Q: What does AM05 give for Al₂As₂InSb [Cm]?
A: The average volume per atom is 27.0 Å³/atom.

Task: estimate the PET-OMat-S+D3(BJ) (machine-learned potential) result for CaH₃Li [Pm3̄m].
Answer: average volume per atom 8.9 Å³/atom

Task: estimate the GGA-PBEsol result for ditantalum silicide (Ta₂Si) [I4/mcm].
Answer: average volume per atom 15.8 Å³/atom

Q: What does r²SCAN give for AgAs₃Pt₄Sr₂ [P4̄m2]?
A: The average volume per atom is 20.2 Å³/atom.

Q: What does r²SCAN give for Gd2Pd6In [P-3m1] (-0.75% uniaxial strain along [0001])?
A: The average volume per atom is 18.9 Å³/atom.

Q: What does PET-OMat-S (machine-learned potential) give for CoNi3Cu2 [P3m1] (+2.4% uniaxial strain along [11-20])?
A: The average volume per atom is 11.2 Å³/atom.

Task: estimate the GGA-PBEsol result for Fe₄RhTi₅ [P4/mmm].
Answer: average volume per atom 12.8 Å³/atom

Task: estimate the rVV10 result for SSe₉Ta₄Ti [R3m].
Answer: average volume per atom 22.6 Å³/atom

Task: estimate the r2SCAN+D3(BJ) result for C₅H₃ClN₂O₂ [P1].
Answer: average volume per atom 11.2 Å³/atom
Experiment gives it a volume of 11.50 Å³/atom (100 K, diffraction).

Q: What does rev-vdW-DF2 give for Mn2GeBr6 [P-31c]?
A: The average volume per atom is 27.4 Å³/atom.

Task: estimate the PET-OMAD-S (machine-learned potential) result for O₈Pt₃ [R3̄] (-1% biaxial strain in the (0001) plane).
Answer: average volume per atom 10.3 Å³/atom

Task: estimate the PET-OMat-S (machine-learned potential) result for Ti5Ru3Ga2 [P3m1].
Answer: average volume per atom 15.8 Å³/atom

Task: estimate the HSE result for Mg₅Na [P6/mmm].
Answer: average volume per atom 27.1 Å³/atom

Q: What does LDA give for IrMoNb₂ [P4/mmm]?
A: The average volume per atom is 15.9 Å³/atom.

Q: What does HSE give for BGa₂Mn₂Y₂ [C2/m]?
A: The average volume per atom is 16.7 Å³/atom.

Task: estimate the r²SCAN result for Ge₂PbSSe₂ [Imm2] (at 4 GPa).
Answer: average volume per atom 22.8 Å³/atom

Q: What does MACE-MPA-0 (machine-learned potential) give for Al₅NbNiTa [Pmm2]?
A: The average volume per atom is 15.3 Å³/atom.

Task: estimate the rVV10 result for ReSe₇TeW₃ [P3m1].
Answer: average volume per atom 21.8 Å³/atom

Task: estimate the r²SCAN result for GeO₆Si₂ [C222] (-0.8% biaxial strain in the (001) plane).
Answer: average volume per atom 14.4 Å³/atom

Task: estimate the LDA result for Fe₂MoPt [I4̄m2].
Answer: average volume per atom 12.5 Å³/atom

Q: What does GGA-PBEsol give for Ca2CoAu3 [C2/m]?
A: The average volume per atom is 19.0 Å³/atom.

Q: What does GGA-PBEsol give for CdNiSn₂U₂ [P6̄m2]?
A: The average volume per atom is 20.5 Å³/atom.

Task: estimate the r²SCAN result for Au6In5 [C2/m].
Answer: average volume per atom 21.2 Å³/atom

Task: estimate the r2SCAN+D3(BJ) result for C₄H₁₀F₄SnS₂ [P2₁/c].
Answer: average volume per atom 10.4 Å³/atom